{"formula": "half-Heusler NiZnSb(110)", "case": "6.2 Å thick layer", "xc": "PBEsol", "computed energy gap [eV]": 0.0}
{"formula": "OsSbSe", "sg": "#14", "xc": "PBE", "computed energy gap [eV]": 1.2}
{"formula": "Hf3ZrSe8", "sg": "C2/m", "case": "sheet, 1 layer", "xc": "HSE06@PBE", "computed energy gap [eV]": 1.4}
{"formula": "Na2SbNbO6", "sg": "#225", "xc": "r2SCAN", "computed energy gap [eV]": 3.1}
{"formula": "ordered Al0.75In0.25N", "sg": "#215", "xc": "PBEsol", "computed energy gap [eV]": 2.5}
{"formula": "CuMg2GaS4", "sg": "I-42m", "xc": "LAK", "computed energy gap [eV]": 2.4}
{"formula": "Bi2SeSI2", "sg": "#26", "xc": "HSE06+D3(BJ)", "computed energy gap [eV]": 2.3}
{"formula": "lanthanum tantalate (LaTaO4)", "sg": "#13", "xc": "PBE0@PBE", "computed energy gap [eV]": 6.6}
{"formula": "Ba4BiSb", "sg": "I4mm", "xc": "PBEsol", "computed energy gap [eV]": 0.0}
{"formula": "ordered Tl2CTe0.5S0.5", "sg": "#160", "xc": "HSEsol", "computed energy gap [eV]": 0.0}
{"formula": "bismuth oxysulfide (Bi2O2S)", "sg": "#139", "case": "(100) surface plane, 7.6 Å thick layer", "xc": "HSE06@PBE", "computed energy gap [eV]": 2.4}
{"formula": "ordered CuIn0.5Al0.5O2(10-10)", "sg": "#164", "case": "10.6 Å thick layer", "xc": "LDA", "computed energy gap [eV]": 0.4}
{"formula": "In9Al2GaN12", "sg": "#157", "xc": "rSCAN", "computed energy gap [eV]": 0.6}
{"formula": "magnesium dichloride (MgCl2)", "sg": "#51", "case": "nanosheet, 1 monolayer", "xc": "HSE06", "computed energy gap [eV]": 6.1, "experimental value": "bulk MgCl2 (R-3m): band gap 7.5 eV (estimated from Cl K X-ray emission and absorption spectra)"}
{"formula": "wurtzite ZnS", "sg": "P63mc", "case": "(11-20) surface, 7.6 Å film", "xc": "HSE06", "computed energy gap [eV]": 4.0, "experimental value": "bulk ZnS (P63mc): band gap 3.87 eV"}
{"formula": "SiGeC2", "sg": "P4/mmm", "case": "(110) surface, 8.5 Å film", "xc": "PBE", "computed energy gap [eV]": 0.0}
{"formula": "Al2SiO5(001)", "sg": "#63", "case": "13.6 Å thick layer", "xc": "PBEsol", "computed energy gap [eV]": 4.9, "experimental value": "bulk Al2SiO5 (Pnma): band gap 9.1 eV (single crystal, XPS valence edge plus core-level electron energy loss onset)"}
{"formula": "AgPbSn", "sg": "#69", "xc": "PBEsol", "computed energy gap [eV]": 0.0}
{"formula": "demicheleite-(I) (bismuth sulfide iodide)", "xc": "PBE0@PBE", "computed energy gap [eV]": 3.3, "experimental value": "band gap 1.51 eV (powder, diffuse reflectance)"}
{"formula": "CdSnS2", "sg": "#160", "xc": "revTPSS", "computed energy gap [eV]": 0.8}
{"formula": "Pb2SSe", "sg": "P4/nmm", "xc": "LDA", "remark": "doubtful: the gap is so narrow that the bands may be crossed or inverted", "computed energy gap [eV]": 0.1, "experimental value": "PbS0.5Se0.5 (alloy, Fm-3m): band gap 0.33 eV (300 K)"}
{"formula": "cesium nickel trichloride (CsNiCl3)", "sg": "#194", "xc": "optB88-vdW", "computed energy gap [eV]": 1.1, "experimental value": "optical gap 3.51 eV (powder, diffuse reflectance)"}
{"formula": "alpha-cristobalite silicon dioxide(001)", "sg": "#92", "case": "5.3 Å thick layer", "xc": "r2SCAN", "computed energy gap [eV]": 4.0, "experimental value": "bulk SiO2 (quartz, P3121): band gap 9.0 eV (approximate)"}
{"formula": "In2NP", "case": "thin film exposing the (100) face, film thickness ~8 Å, plane indexed on the ordered lattice, Sb replacing the outermost P atoms", "xc": "HSEsol", "computed energy gap [eV]": 1.7}
{"formula": "Sr2AgAuBi2(11-20)", "sg": "#187", "case": "9.8 Å thick layer", "xc": "HSE06+D3(BJ)", "computed energy gap [eV]": 0.7}
{"formula": "ZrOSe(100)", "sg": "#129", "case": "3.6 Å thick layer", "xc": "HSE06@PBE", "computed energy gap [eV]": 2.4}
{"formula": "Hf3Ti", "sg": "Imm2", "xc": "PBEsol", "computed energy gap [eV]": 0.0}
{"formula": "SiHfO4", "sg": "P4/nbm", "case": "(100) surface, 7.5 Å film", "xc": "HSE06@PBE", "computed energy gap [eV]": 6.0, "experimental value": "bulk SiHfO4 (amorphous): band gap 6.0 eV"}
{"formula": "scheelite-type silver perrhenate(001)", "case": "14.5 Å thick layer", "xc": "PBE", "computed energy gap [eV]": 2.4}
{"formula": "ordered HgS0.5Te0.5", "sg": "#156", "xc": "HSE06", "computed energy gap [eV]": 0.0}
{"formula": "WMoTe4", "sg": "Pmn21", "case": "sheet, 2 layers", "xc": "r²SCAN+D3(BJ)", "computed energy gap [eV]": 0.0}
{"formula": "WN", "sg": "P63mc", "case": "(10-10) surface, 7.5 Å film", "xc": "AM05", "computed energy gap [eV]": 0.0}